Calculated properties

Experimentally, La2WO6 (Pmn21) has a volume of 15.04 Å³/atom (298 K, diffraction).
Task: estimate the PBE result for La2WO6 [I-42m].
Answer: volume 16.9 Å³/atom

Q: What does PBE give for monoclinic Zr3TiO6Se2 [Pm, No. 6] (at 6 GPa)?
A: The volume is 14.5 Å³/atom.

Q: What does PBE give for cubic Tl3NbSe4 [I-43m, No. 217]?
A: The volume is 32.5 Å³/atom.

Task: estimate the PBE result for orthorhombic In3AlP3Bi [Amm2, No. 38].
Answer: volume 24.2 Å³/atom

Task: estimate the PBEsol result for cubic PrN2 [Fm-3m, No. 225] (at 6 GPa).
Answer: volume 14.9 Å³/atom

Experimentally, CdS (P63mc) has a volume of 25.12 Å³/atom (diffraction).
Q: What does Stillinger-Weber (force field) give for wurtzite CdS [P63mc]?
A: The volume is 24.8 Å³/atom.

Task: estimate the r²SCAN result for orthorhombic TaNbCN [Pmm2, No. 25].
Answer: volume 11.1 Å³/atom

Task: estimate the rev-vdW-DF2 result for zinc-blende HfC (at 12 GPa).
Answer: volume 14.8 Å³/atom

Q: What does EAM (force field) give for TiW [Cmmm] (-3% biaxial strain in the (001) plane)?
A: The volume is 16.1 Å³/atom.

Experimentally, Ba4Sb2O (I4/mmm) has a volume of 33.55 Å³/atom (diffraction).
Task: estimate the SevenNet-l3i5 (machine-learned potential) result for anti-Ruddlesden-Popper Ba4Sb2O.
Answer: volume 37.5 Å³/atom

Task: estimate the MACE-MPA-0 (machine-learned potential) result for tetragonal Fe2Co2N [P4/mmm, No. 123].
Answer: volume 10.5 Å³/atom

Task: estimate the PBEsol result for ZrMoO5 [Pm] (+2% biaxial strain in the (010) plane).
Answer: volume 14.0 Å³/atom

Q: What does r²SCAN give for trigonal Cu3ZnS4 [P3m1, No. 156]?
A: The volume is 17.8 Å³/atom.

Q: What does PBE+D3(BJ) give for trigonal TaReSe3Te [P3m1, No. 156]?
A: The volume is 21.6 Å³/atom.

Q: What does SevenNet-0 (machine-learned potential) give for rhombohedral CdScInO4 [R3m, No. 160] (+1.5% uniaxial strain along [0001])?
A: The volume is 14.3 Å³/atom.

Q: What does SevenNet-0 (machine-learned potential) give for trigonal Sr2CaO3 [P-3m1, No. 164] (-1.2% biaxial strain in the (0001) plane)?
A: The volume is 16.2 Å³/atom.

Q: What does PBE give for ZrW5N6 [C2/m]?
A: The volume is 11.1 Å³/atom.

Task: estimate the PET-MAD-S 1.6+D3(BJ) (machine-learned potential) result for monoclinic In2GaAl3N6 [Cm, No. 8] (+2.4% uniaxial strain along [100]).
Answer: volume 12.2 Å³/atom

Task: estimate the PBEsol result for AlBN2 [R3m] (at 10 GPa).
Answer: volume 7.9 Å³/atom

Task: estimate the rev-vdW-DF2 result for hexagonal GeZnSeTe [P-6m2, No. 187].
Answer: volume 30.4 Å³/atom

Measurements on ScPt3 (Pm-3m) find a volume of 15.50 Å³/atom (diffraction).
Task: estimate the rSCAN result for L12 ScPt3 [Pm-3m].
Answer: volume 15.8 Å³/atom

Task: estimate the MACE-MPA-0 (machine-learned potential) result for monoclinic PtNi3SiGe3 [Pm, No. 6] (-3% biaxial strain in the (001) plane).
Answer: volume 13.8 Å³/atom

Task: estimate the PBEsol result for orthorhombic ScMnCo [Imma, No. 74] (remark: not the ground state).
Answer: volume 13.2 Å³/atom

Task: estimate the PBE result for orthorhombic GeSiO4 [Cmmm, No. 65] (+1.5% biaxial strain in the (001) plane).
Answer: volume 9.1 Å³/atom

Experimentally, unstrained CdGeP2 (I-42d) has a volume of 22.15 Å³/atom (diffraction).
Task: estimate the r²SCAN result for chalcopyrite CdGeP2 [I-42d, No. 122] (-0.75% uniaxial strain along [100]).
Answer: volume 22.4 Å³/atom

Task: estimate the rev-vdW-DF2 result for monoclinic MoSn2S6 [C2/m, No. 12] (-1.2% biaxial strain in the (001) plane).
Answer: volume 21.1 Å³/atom

Task: estimate the r²SCAN result for monoclinic AlW2Mo3 [Pm, No. 6].
Answer: volume 15.6 Å³/atom

Q: What does PET-OMat-S (machine-learned potential) give for rhombohedral Ni3Cu3Sn2 [R3m, No. 160] (at 3 GPa)?
A: The volume is 13.3 Å³/atom.

Task: estimate the rev-vdW-DF2 result for W2SeTe3 [P3m1].
Answer: volume 24.2 Å³/atom

Q: What does LDA give for orthorhombic Ta2W [Fmmm, No. 69] (-0.75% uniaxial strain along [100])?
A: The volume is 16.4 Å³/atom.

In the lab, WSe2 (P63/mmc) shows a volume of 20.15 Å³/atom (diffraction).
Task: estimate the PBE+D3(BJ) result for 2H-WSe2.
Answer: volume 19.9 Å³/atom

Q: What does LDA give for tetragonal CuSiN2 [I-42d, No. 122] (at 2.5 GPa) (remark: doubtful)?
A: The volume is 9.6 Å³/atom.